Calculated properties

CsPd2F5 (Imma) was studied in r2SCAN, where its pressure coefficient of the highest-frequency mode equals 9.6 cm-1/GPa, its Grueneisen coefficient of the highest-lying vibrational mode equals 0.68, its γ_min for phonon modes with ω ≥ 50 cm-1 equals -0.4 and its bulk modulus (K) equals 37 GPa. Sr6Te3Se2S (C2/m) was studied in r2SCAN+rVV10, where its pressure coefficient of the highest-frequency mode equals 7.1 cm-1/GPa, its Grueneisen coefficient of the highest-lying vibrational mode equals 1.55, its γ_min for phonon modes with ω ≥ 50 cm-1 equals -0.2 and its bulk modulus (K) equals 42 GPa. CuMg2GaS4 (I-42m) was studied in r2SCAN, where its pressure coefficient of the highest-frequency mode equals 9.4 cm-1/GPa, its Grueneisen coefficient of the highest-lying vibrational mode equals 1.75, its γ_min for phonon modes with ω ≥ 50 cm-1 equals -0.4 and its bulk modulus (K) equals 70 GPa. cadmium cyanamide (R-3m) was studied in r2SCAN, where its pressure coefficient of the highest-frequency mode equals 9.0 cm-1/GPa, its Grueneisen coefficient of the highest-lying vibrational mode equals 0.40, its γ_min for phonon modes with ω ≥ 50 cm-1 equals -0.1 and its bulk modulus (K) equals 91 GPa. Ti2Ag (I4/mmm) was studied in r2SCAN, where its pressure coefficient of the highest-frequency mode equals 3.3 cm-1/GPa, its Grueneisen coefficient of the highest-lying vibrational mode equals 1.34, its γ_min for phonon modes with ω ≥ 50 cm-1 equals 0.94 and its bulk modulus (K) equals 121 GPa. PtIn2 (Fm-3m) was studied in r2SCAN, where its pressure coefficient of the highest-frequency mode equals 3.4 cm-1/GPa, its Grueneisen coefficient of the highest-lying vibrational mode equals 2.70, its γ_min for phonon modes with ω ≥ 50 cm-1 equals 2.1 and its bulk modulus (K) equals 107 GPa. cubic diamond (carbon) was studied in r2SCAN, where its pressure coefficient of the highest-frequency mode equals 2.9 cm-1/GPa, its Grueneisen coefficient of the highest-lying vibrational mode equals 0.98, its γ_min for phonon modes with ω ≥ 50 cm-1 equals 0.98 and its bulk modulus (K) equals 451 GPa. Measurements on it find a bulk modulus of 440 GPa (diamond). Within r2SCAN, aluminum tantalate (C2/m) is found to have a pressure coefficient of the highest-frequency mode of 5.5 cm-1/GPa, a Grueneisen coefficient of the highest-lying vibrational mode of 1.16, a γ_min for phonon modes with ω ≥ 50 cm-1 of -0.87 and a bulk modulus (K) of 201 GPa. Within r2SCAN+U, Nd3FeO6 (Cmc2_1) is found to have a pressure coefficient of the highest-frequency mode of 3.5 cm-1/GPa, a Grueneisen coefficient of the highest-lying vibrational mode of 0.73, a γ_min for phonon modes with ω ≥ 50 cm-1 of 0.1 and a bulk modulus (K) of 135 GPa. marcasite-type ruthenium diantimonide was studied in r2SCAN, where its pressure coefficient of the highest-frequency mode equals 3.7 cm-1/GPa, its Grueneisen coefficient of the highest-lying vibrational mode equals 1.90, its γ_min for phonon modes with ω ≥ 50 cm-1 equals 0.5 and its bulk modulus (K) equals 124 GPa. Within r2SCAN, YSiO (R-3m) is found to have a pressure coefficient of the highest-frequency mode of 4.2 cm-1/GPa, a Grueneisen coefficient of the highest-lying vibrational mode of 1.04, a γ_min for phonon modes with ω ≥ 50 cm-1 of 0.7 and a bulk modulus (K) of 113 GPa. Within r2SCAN, calcium hexaboride (Pm-3m) is found to have a pressure coefficient of the highest-frequency mode of 10.8 cm-1/GPa, a Grueneisen coefficient of the highest-lying vibrational mode of 1.31, a γ_min for phonon modes with ω ≥ 50 cm-1 of 0.04 and a bulk modulus (K) of 155 GPa. As measured, it has a bulk modulus of 170 GPa (powder, synchrotron XRD in a diamond anvil cell at room temperature). iron(II) oxide (C2/m) was studied in r2SCAN+U, where its pressure coefficient of the highest-frequency mode equals 4.0 cm-1/GPa, its Grueneisen coefficient of the highest-lying vibrational mode equals 2.07, its γ_min for phonon modes with ω ≥ 50 cm-1 equals 2.07 and its bulk modulus (K) equals 176 GPa. Experiment gives FeO (wüstite, Fm-3m) a bulk modulus of 150 GPa (298 K, DAC XRD compression). YScO2Te (P21/m) was studied in r2SCAN, where its pressure coefficient of the highest-frequency mode equals 3.7 cm-1/GPa, its Grueneisen coefficient of the highest-lying vibrational mode equals 0.60, its γ_min for phonon modes with ω ≥ 50 cm-1 equals 0.6 and its bulk modulus (K) equals 89 GPa. Within r2SCAN, Sn5(PO4)6 (R-3) is found to have a pressure coefficient of the highest-frequency mode of 4.9 cm-1/GPa, a Grueneisen coefficient of the highest-lying vibrational mode of 0.27, a γ_min for phonon modes with ω ≥ 50 cm-1 of -1.6 and a bulk modulus (K) of 66 GPa. NiTi2S4 (C2/m) was studied in r2SCAN, where its pressure coefficient of the highest-frequency mode equals 5.6 cm-1/GPa, its Grueneisen coefficient of the highest-lying vibrational mode equals 1.14, its γ_min for phonon modes with ω ≥ 50 cm-1 equals 0.89 and its bulk modulus (K) equals 79 GPa.